compound & symmetry & case & method & remark & result & expt. \\
\hline
PtNi$_{3}$La$_{4}$O$_{10}$ & P$\bar{1}$, #2 & -3% biaxial (001) strain at constant perpendicular cell length & hybrid DFT (HSE06) & - & average distance from each atom to its closest neighbor 2.012 angstrom; minimum first-shell distance around Ni 1.815 angstrom; first-shell Ni bond distance (max.) 2.081 angstrom & - \\
Sc5HfN6 & C2/m & -1.5% uniaxial strain along [100] & SCAN & - & density of electronic states g(E) within roughly 0.4 eV on either side of the Fermi level 0.121 states/eV per atom & - \\
Pd$_{4}$Nb$_{4}$Si$_{3}$Ge & Pm, #6 & ε_[010] = -3.6%, uniaxial & DFT (PBEsol) & - & density of electronic states g(E) within roughly 0.4 eV on either side of the Fermi level 0.552 states/eV per atom; strain energy per atom 8.147 meV/atom; axial stress under uniaxial loading (tensile positive) -4.625 GPa & - \\
GeSiC & Ima2, #46 & at p = 6 GPa & SOGGA & - & density of electronic states g(E) within roughly 0.2 eV on either side of the Fermi level 0.335 states/eV per atom & - \\
TaCoIr & Pmmm & - & mTASK & - & density of electronic states g(E) within roughly 0.4 eV on either side of the Fermi level 0.517 states/eV per atom & - \\
Au$_{3}$V & Pm$\bar{3}$m, #221 & - & MACE-MPA-0 (machine-learned potential) & - & longitudinal acoustic velocity (polycrystalline average) 3.221 km s⁻¹; polycrystalline transverse sound velocity 1.344 km s⁻¹; Debye temperature derived from elastic moduli 173.9 K & - \\
Bi2O3 & P-421c & +0.5% uniaxial strain along [110] & DFT (PBEsol) & - & atomic volume 16.8 Å3/atom & unstrained Bi2O3 (P-421c): volume = 16.91 Å³/atom (diffraction) \\
ZnSc2CSn & P4/mmm & - & WC & - & heat of formation -0.52 eV atom⁻¹ & - \\
Ni$_{4}$Pt$_{4}$Fe$_{5}$ & I4/m, #87 & at p = 8 GPa & DFT (PBEsol) & - & density of electronic states g(E) within roughly 0.4 eV on either side of the Fermi level 1.101 states/eV per atom; spin polarization around the Fermi energy -35.68 %; maximum local spin moment 2.666 μ_B & - \\
PtTiMo$_{2}$Se$_{8}$ & P2/m, #10 & at p = 2 GPa & r²SCAN+rVV10 & - & density of electronic states g(E) within roughly 0.4 eV on either side of the Fermi level 0.605 states/eV per atom & - \\
PtRe$_{3}$S$_{4}$Te$_{4}$ & R3m, #160 & - & hybrid DFT (HSE06) & - & density of electronic states g(E) within roughly 0.4 eV on either side of the Fermi level 0.317 states/eV per atom & - \\
PbGe$_{3}$Se$_{2}$Te$_{2}$ & Fmm2, #42 & with the lattice vectors of Sn$_{3}$PbSe$_{2}$Te$_{2}$ & hybrid DFT (HSE06) & - & calculated electronic band gap 1.05 eV & - \\
MnNb2Se6 & C2/m & - & hybrid DFT (HSE06) & not the ground state & calculated electronic band gap 0.00 eV & - \\
Zn$_{2}$HgSnS$_{4}$ & I$\bar{4}$2m, #121 & - & DFT (r2SCAN) & doubtful & electron effective mass 0.65 m_0 & - \\
Mn2AlGaN & P4/mmm & on the lattice of Mn2RuGaN & DFT (PBEsol) & - & average distance from each atom to its closest neighbor 2.046 angstrom; average nearest-neighbor distance at the 2-coordinate Al site 2.012 angstrom & - \\
ordered W$_{0.75}$Mo$_{0.25}$O$_{3}$ & I4mm, #107 & biaxial ε$_{∥}$ = -2%, (110) plane & GW (G₀W₀@r²SCAN) & - & calculated minimum direct energy gap 1.104 eV & - \\
TaZr$_{3}$C$_{2}$ & C2/m, #12 & - & DFT (PBEsol) & - & atomic volume 15.9 Å3/atom & - \\
AgLuP$_{2}$ & P4/nmm, #129 & with the lattice vectors of LuCuP$_{2}$ & DFT (r2SCAN) & - & average distance from each atom to its closest neighbor 2.625 angstrom; average nearest-neighbor distance at the 8-coordinate Ag site 2.598 angstrom & - \\
GeSi$_{2}$ & P$\bar{3}$m1, #164 & biaxial ε$_{∥}$ = -1.2%, (0001) plane & hybrid DFT (HSE06) & - & calculated electronic band gap 0.71 eV & - \\
AuNiRh$_{2}$Mg$_{4}$ & R$\bar{3}$m, #166 & - & DFT (PBEsol) & - & heat of formation -0.41 eV atom⁻¹ & - \\
Bi2In2Sb2S9 & C2/m & - & SCAN+rVV10 & - & atomic volume 24.4 Å3/atom & - \\
ordered Mo$_{0.25}$W$_{0.75}$S$_{2}$ & Imm2, #44 & ε_[100] = -0.5%, uniaxial & r²SCAN+D3(BJ) & - & unit-cell edge length a 3.153 angstrom; lattice parameter b 24.76 angstrom; lattice parameter c 5.496 angstrom; mass density 6.995 g/cm^3; average distance from each atom to its closest neighbor 2.401 angstrom; minimum first-shell distance around W 2.398 angstrom & - \\
SnScIO$_{6}$ & P312, #149 & - & hybrid DFT (HSE06) & - & threshold energy for strong absorption (10 per micrometer) 2.808 eV; reflectance (589 nm) 20.75 %; n at 589 nm 2.673; Im(ñ) at 589 nm 0.003; n at 193 nm 2.550; Im(ñ) at 193 nm 1.271 & - \\
TaSr$_{3}$N$_{3}$ & Cmcm, #63 & - & SevenNet-0+D3(BJ) (machine-learned potential) & - & atomic volume 19.4 Å3/atom & - \\
Mn$_{2}$Li$_{2}$NiO$_{6}$ & R3, #146 & - & DFT (PBEsol) & - & magnetic moment per atom 0.18 μB per atom & - \\
β-GaSe & P63/mmc & +0.5% uniaxial strain along [0001] & SevenNet-0+D3(BJ) (machine-learned potential) & - & atomic volume 24.9 Å3/atom & unstrained GaSe (P63/mmc): volume = 24.24 Å³/atom (diffraction) \\
C2H8MgN2O4Se2 & P21/c & at 8 GPa & HSE06+D3 & - & calculated electronic band gap 4.41 eV & - \\
GeS$_{3}$ & P2$_{1}$/m, #11 & - & SOGGA & doubtful: it includes the strain energy of another functional's geometry & heat of formation -0.12 eV atom⁻¹ & - \\
BiSb$_{3}$S$_{3}$Te$_{3}$ & Imm2, #44 & - & hybrid DFT (HSE06) & - & density of electronic states g(E) within roughly 0.2 eV on either side of the Fermi level 0.423 states/eV per atom & - \\
La2Mo4O15 & P21/c & +1% biaxial strain in the (001) plane, other dimensions held & DFT (PBEsol) & without LO-TO splitting & highest phonon wavenumber at q = 0 (without LO–TO splitting) 982 cm-1 & - \\
MoBaSe$_{3}$ & Pm$\bar{3}$m, #221 & - & HSE12 & - & bulk modulus 82 GPa & - \\
NiSe$_{2}$ (nickel diselenide) & C2/m, #12 & - & DFT (LDA) & - & density of electronic states g(E) within roughly 0.2 eV on either side of the Fermi level 0.546 states/eV per atom & - \\